First-principles data

LAK run on CsCl-type TlI (remark: without LO-TO splitting) finished: highest zone-center phonon frequency = 22 cm-1; vs experimental value: zone-centre TO phonon 53 cm⁻¹ (CsCl type, infrared absorption)
vdW-DF-cx run on RuO2 (space group P42/mnm) (remark: without LO-TO splitting) finished: highest zone-center phonon frequency = 713 cm-1; vs experimental value: highest zone-centre phonon 716 cm⁻¹ (rutile, single crystal, B2g, highest of Raman-active modes only, Raman scattering)
BLYP run on YbTe (space group Fm-3m) (remark: without LO-TO splitting) finished: highest zone-center phonon frequency = 92 cm-1; vs experimental value: zone-centre TO phonon 98 cm⁻¹ (IR)
PET-OMat, harmonic, on a structure that the potential relaxed and DFT didn't run on K3GdF6 (space group P21/c) (remark: without LO-TO splitting) finished: highest zone-center phonon frequency = 442 cm-1
BEEF-vdW run on AlN (space group F-43m) (remark: without LO-TO splitting) finished: highest zone-center phonon frequency = 639 cm-1; vs experimental value: AlN (F-43m): highest zone-centre phonon 646 cm⁻¹ (film, infrared spectroscopic ellipsometry)
PBE+D3 run on Cs2SnI6 (space group Fm-3m) (remark: without LO-TO splitting) finished: highest zone-center phonon frequency = 155 cm-1
DFT (PBEsol) run on rock-salt CdO (remark: without LO-TO splitting) finished: highest zone-center phonon frequency = 253 cm-1; vs experimental value: highest zone-centre phonon 262 cm⁻¹ (rocksalt, infrared measurements)
r2SCAN, harmonic run on ZnO (remark: without LO-TO splitting) finished: highest zone-center phonon frequency = 543 cm-1; vs experimental value: highest zone-centre phonon 552 cm⁻¹ (the silent B1 mode, at 10 K, by inelastic neutron scattering, on a single crystal)
vdW-DF2 run on cubic SrTiO3 (space group Pm-3m) (remark: without LO-TO splitting) finished: highest zone-center phonon frequency = 502 cm-1; vs experimental value: highest zone-centre phonon 546.1 cm⁻¹ (cubic perovskite, single crystal, 300 K, FTIR reflectivity)
r2SCAN+D3 run on Ag2WO4 (space group Pnn2) (remark: without LO-TO splitting) finished: highest zone-center phonon frequency = 892 cm-1; vs experimental value: Ag2WO4 (Fd-3m): highest zone-centre phonon 912 cm⁻¹ (powder, micro-Raman)
PET-OMat, harmonic, on a structure that the potential relaxed and DFT didn't run on BN (space group F-43m) (remark: without LO-TO splitting) finished: highest zone-center phonon frequency = 1010 cm-1; vs experimental value: highest zone-centre phonon 1055 cm⁻¹ (zinc blende, UV Raman)
BLYP run on Ca(OH)2 (space group P-3m1) (remark: without LO-TO splitting) finished: highest zone-center phonon frequency = 3694 cm-1; vs experimental value: highest zone-centre phonon 3640 cm⁻¹ (portlandite, powder, FTIR transmittance in KBr pellet)
r2SCAN+D4 run on LiV3O8 (space group P21/m) (remark: without LO-TO splitting) finished: highest zone-center phonon frequency = 1067 cm-1
r2SCAN+D4 run on 3R-LaCuO2 (remark: without LO-TO splitting) finished: highest zone-center phonon frequency = 656 cm-1; vs experimental value: highest zone-centre phonon 652 cm⁻¹ (3-layer polytype, powder, Raman)
PET-OMAD, harmonic, on a structure that the potential relaxed and DFT didn't run on beta-K2CrO4 (remark: without LO-TO splitting) finished: highest zone-center phonon frequency = 952 cm-1
RPBE run on LaVO4 (space group P21/c) (remark: without LO-TO splitting) finished: highest zone-center phonon frequency = 847 cm-1; vs experimental value: highest zone-centre phonon 874.1 cm⁻¹ (monoclinic monazite, powder, 300 K, Raman spectroscopy)
DFT (PBE) run on ZrSiS (space group P4/nmm) (remark: without LO-TO splitting) finished: highest zone-center phonon frequency = 339 cm-1; vs experimental value: highest zone-centre phonon 347 cm⁻¹ (tetragonal PbFCl-type, single crystal, 300 K, Raman spectroscopy)
LAK run on elpasolite Cs2AgBiBr6 (remark: without LO-TO splitting) finished: highest zone-center phonon frequency = 176 cm-1; vs experimental value: highest zone-centre phonon 177.3 cm⁻¹ (single crystal, multi-wavelength Raman spectroscopy)
vdW-DF2 run on chalcopyrite CuGaS2 (remark: without LO-TO splitting) finished: highest zone-center phonon frequency = 306 cm-1; vs experimental value: highest zone-centre phonon 372 cm⁻¹ (chalcopyrite, Raman spectroscopy)
HSE06+D3 run on ZnAl2O4 spinel (space group Fd-3m) (remark: without LO-TO splitting) finished: highest zone-center phonon frequency = 805 cm-1; vs experimental value: highest zone-centre phonon 758 cm⁻¹ (single crystal, Raman)
PET-OMAD, harmonic, on a structure that the potential relaxed and DFT didn't run on Ti2InC MAX phase (remark: without LO-TO splitting) finished: highest zone-center phonon frequency = 652 cm-1
vdW-DF2 run on zinc-blende InSb (space group F-43m) (remark: without LO-TO splitting) finished: highest zone-center phonon frequency = 147 cm-1; vs experimental value: highest zone-centre phonon 180 cm⁻¹ (zinc blende, Raman spectroscopy)
optB88-vdW run on gamma-CuBr (space group F-43m) (remark: without LO-TO splitting) finished: highest zone-center phonon frequency = 126 cm-1; vs experimental value: highest zone-centre phonon 135 cm⁻¹ (77 K, inelastic neutron scattering)
PET-OMat, harmonic, on a structure that the potential relaxed and DFT didn't run on TbMnO3 (space group Pnma) (remark: without LO-TO splitting) finished: highest zone-center phonon frequency = 570 cm-1; vs experimental value: highest zone-centre phonon 612.2 cm⁻¹ (powder, polarized micro-Raman at room temperature)